Simulation summary

Formula & Symmetry & Case & Method & Volume [Å³ per atom] & measured \\
\hline
α-quartz SiO2 & P3221 & - & PBE & 13.4 & volume = 12.56 Å³/atom (diffraction) \\
Ti$_2$CN & P4/mmm, no. 123 & -0.8% axial strain in the [100] direction & PET-MAD-S 1.6 (machine-learned potential) & 9.8 & - \\
GaNbS4 & P2/m & - & PBE+D3(BJ) & 19.4 & - \\
thallium monotelluride (TlTe) & I4/mcm, no. 140 & (100) biaxial strain, ε = +2% & MACE-MPA-0 (machine-learned potential) & 35.3 & unstrained TlTe (I4/mcm): volume = 32.37 Å³/atom (diffraction) \\